{"compound": "Ca6CoNiTi2O12", "space_group": "R32", "method": "DFT-PBEsol", "net magnetic moment μ [μ_B/atom]": 0.23}
{"compound": "TiCoSi", "space_group": "P-62m", "system": "(0001) biaxial strain, ε = +1%", "method": "DFT (r2SCAN)", "D(E) averaged from about 0.2 eV below to about 0.2 eV above EF [states/eV per atom]": 0.701, "energy difference ΔE with respect to the unstrained lattice [meV atom⁻¹]": 2.623, "average in-plane normal stress (+ tensile, − compressive) [GPa]": 3.185}
{"compound": "ordered Al0.5Ga0.5BN2", "space_group": "Amm2", "system": "+2% strain along the [001] axis, no transverse cell relaxation", "method": "PW91", "electron effective mass m* [m0]": 0.49}
{"compound": "WSSe", "space_group": "P-3m1", "system": "uniaxial strain ε = -2.4% along [1-100]", "method": "GFN1-xTB (tight binding)", "remark": "without LO-TO splitting", "highest Γ-point phonon frequency [cm-1]": 431, "measured": "WSSe (Janus 2H-type monolayer, P3m1): highest zone-centre phonon = 420 cm⁻¹ (monolayer, 298 K, Raman)"}
{"compound": "VMoTe4", "space_group": "P2/m", "method": "vdW-DF-cx", "remark": "doubtful", "D(E) averaged from about 0.2 eV below to about 0.2 eV above EF [states/eV per atom]": 0.649}
{"compound": "CdZn2Te3", "space_group": "P3m1", "system": "uniaxial strain ε = +1% along [1-100]", "method": "DFT-PBE", "lowest Γ-point phonon frequency excluding acoustic modes (imaginary reported as negative) [cm-1]": 31.01}
{"compound": "As2AlB3N6", "space_group": "P3m1", "system": "at a pressure of 4 GPa", "method": "PBE+D3(BJ)", "volume change [%]": -7.694}
{"compound": "A-type Y2O3", "space_group": "P-3m1", "system": "+2% biaxial strain in the (10-10) plane", "method": "CHGNet 0.3.0 (machine-learned potential)", "remark": "without LO-TO splitting", "highest Γ-point phonon frequency [cm-1]": 480, "measured": "unstrained Y2O3 (Ia-3): highest zone-centre phonon = 592 cm⁻¹ (powder, Raman)"}
{"compound": "LiNaClBr", "space_group": "R3m", "system": "+3% biaxial strain in the (0001) plane, other dimensions held", "method": "PBE+D3", "computed minimum direct band gap [eV]": 4.465}
{"compound": "Mg4HfSiO8", "space_group": "C2/m", "system": "uniaxial strain ε = -1% along [010]", "method": "PET-OMAD-S (machine-learned potential)", "energy difference ΔE with respect to the unstrained lattice [meV atom⁻¹]": 0.535, "uniaxial stress (tension positive) [GPa]": -1.611}
{"compound": "trigonal Te", "system": "(0001) biaxial strain, ε = +2%", "method": "DFT-PBE", "electron effective mass m* [m0]": 0.07, "measured": "unstrained Te (P3121): electron mass = 0.08 m_e"}
{"compound": "ordered Ga0.5Al0.5N", "space_group": "P3m1", "system": "ordered, space group P3m1, 12% unlike pairs", "method": "DFT (r2SCAN)", "remark": "doubtful: it includes the strain energy of another functional's geometry", "ΔE relative to the P3m1 ordered structure (25% unlike pairs) [meV atom⁻¹]": -0.116}